Simulation summary

* AuGaSeS (C2, No. 5): TASK electron effective mass 0.67 m_e
* Zr₃TiP₂S₄ (Pm, No. 6): r2SCAN+rVV10 (remark: doubtful: it includes the strain energy of another functional's geometry) formation energy -1.64 eV/atom
* SrLu₂O₄ (strontium lutetium oxide) (Fd3̄m, No. 227): SOGGA formation energy -3.32 eV/atom
* H₂SeCl (P1, No. 1), 2 GPa: r2SCAN+D3(BJ) lowest optical phonon at the zone centre (negative if imaginary) 41.58 cm⁻¹
* zinc tin chloride (ZnSnCl₆) (R3̄, No. 148): PET-MAD-S 1.6+D3(BJ) (machine-learned potential) elastic constant C44 24.58 GPa, Poisson's ratio (Hill average) 0.254, longitudinal speed of sound in a polycrystal 4.366 km/s, transverse speed of sound in a polycrystal 2.508 km/s, elastic Debye temperature 294.3 K
* orthorhombic beryllium silicon nitride, under biaxial strain of -1.6% in the (001) plane: GW (G0W0@r2SCAN) (remark: doubtful: the result may have an error that comes from the set-up or the analysis) calculated smallest direct gap 6.915 eV
* barium indium lead chloride (BaIn₂PbCl₆) (R3, No. 146): DD-RSH-CAM calculated smallest direct gap 4.920 eV
* Al₃PAsSb (C222₁, No. 20): AM05 volume 24.0 Å³/atom
* barium aluminum gallium silicide (BaAl₂GaSi) (I4mm, No. 107): PBEsol (remark: without LO-TO splitting) highest zone-center phonon 310 cm-1
* AgTlTe (Cmcm): WC (remark: doubtful: it includes the strain energy of another functional's geometry) formation energy -0.12 eV/atom [experiment: AgTlTe (Pnma): formation enthalpy = -62.8 kJ/mol (298 K, EMF)]
* cesium gold titanium sulfide (Cs₂Au₂TiS₄) (C222, No. 21): r²SCAN formation energy -1.11 eV/atom
* Ti-Ir-Pt compound Ti₃Ir₂Pt (P4/mmm, No. 123), under biaxial strain of +1.2% in the (001) plane: r²SCAN volume 15.2 Å³/atom
* AgInSe2 (P-4m2), on the lattice of AgGaSe2: PBEsol calculated band gap 0.00 eV [experiment: unstrained AgInSe2 (chalcopyrite, I-42d): band gap = 1.24 eV (direct)]
* Bi₄Te₃S₃ (Pmn2₁, No. 31): rVV10 electron effective mass 0.30 m_e
* B20 nickel monosilicide (P2₁3, No. 198), under uniaxial strain of +1.2% in the [111] direction: r²SCAN density of states within about 0.2 eV of the Fermi level 0.312 states/eV per atom, energy relative to the unstrained cell 1.077 meV/atom, uniaxial stress, positive in tension 2.408 GPa
* Ti2TaAl3 (P2/m): r²SCAN electron-phonon coupling constant λ 0.400, electrons' mean free path at 300 K 6.475 nm
* Zr-Ti-Rh compound Zr₂TiRh (P4/mmm, No. 123): PBEsol bulk modulus 136 GPa
* Sr3ZnAl3Si2 (P-62m): MACE-MPA-0 (machine-learned potential) shear modulus (Hill average) 27.69 GPa, Young's modulus (Hill average) 69.97 GPa, elastic constant C11 76.11 GPa, elastic constant C12 36.08 GPa, elastic constant C13 30.42 GPa, elastic constant C33 99.53 GPa
* Ta-Au-Al compound TaAu₆Al (P4/mmm, No. 123), at the lattice parameters of TaPt₆Al: PET-OMat-S (machine-learned potential) (remark: without LO-TO splitting) highest zone-center phonon 248 cm-1
* Mg-Sc-Ag compound MgScAg₂ (Fm3̄m, No. 225): HSE06 volume 19.2 Å³/atom
* Zr-Au-In compound ZrAuIn (F4̄3m, No. 216): PET-OMAD-S (machine-learned potential) longitudinal speed of sound in a polycrystal 4.242 km/s, transverse speed of sound in a polycrystal 2.248 km/s, elastic Debye temperature 266.7 K
* sodium lanthanum vanadium oxide (NaLaVO₄) (P4/nmm, No. 129), under uniaxial strain of -1.5% in the [001] direction: r²SCAN (remark: not the ground state) mean transverse strain 0.548 %
* wurtzite GaP (P63mc), +3% biaxial strain in the (11-20) plane, other dimensions held: HSE06 calculated band gap 1.98 eV [experiment: GaP (wurtzite, P63mc): band gap = 2.13 eV (nanostructure, 4 K)]
* Lu-Pd-Ag-Au compound Lu₃Pd₆AgAu₂ (C2/m, No. 12): HSE12s density of states within about 0.4 eV of the Fermi level 0.222 states/eV per atom, energy of mixing from LuPd2Ag and LuPd2Au in the P4/mmm structure -0.582 meV/atom
* AgCuNi2O4 (P-6m2): r²SCAN magnetic moment 0.25 μB/atom
* La-Fe-Bi compound La₃FeBi (R3m, No. 160), under biaxial strain of -1% in the (0001) plane: vdW-DF3-opt1 density of states within about 0.2 eV of the Fermi level 0.863 states/eV per atom, energy relative to the unstrained cell 2.225 meV/atom, mean in-plane stress, positive in tension -1.187 GPa
* B3N2P (C222), at 1.5 GPa: LAK calculated band gap 2.04 eV
* CaIn2PbBr6 (R3): HSE06 calculated smallest direct gap 3.837 eV
* Ni₂Si (dinickel silicide) (Fm3̄m, No. 225): SCAN+rVV10 volume 11.9 Å³/atom [experiment: Ni2Si (P63/mmc): volume = 10.51 Å³/atom (diffraction)]
* CoTeI (Pmmn, No. 59), under uniaxial strain of +1.6% in the [100] direction: OFR2 density of states within about 0.2 eV of the Fermi level 0.401 states/eV per atom
* 4H-SnS2 (P63mc): PBEsol on HSE06 bands + spin-orbit coupling electron mobility at 300 K (mean over directions) 91.58 cm²/(V s), electron mobility at 300 K (in the basal plane) 99.68 cm²/(V s), electron mobility at 300 K (along c) 75.39 cm²/(V s) [experiment: SnS2 (P-3m1): electron mobility = 50 cm²/(V s) (single crystal), electron mobility = 18 cm²/(V s) (Hall mobility, n-type), electron mobility = 46 cm²/(V s) (single crystal, 298 K, n-type, vapor transport, annealed 500 C in <1 atm sulfur)]
* BaSrAsSbO₆ (Cm, No. 8): HSE06 calculated band gap 1.94 eV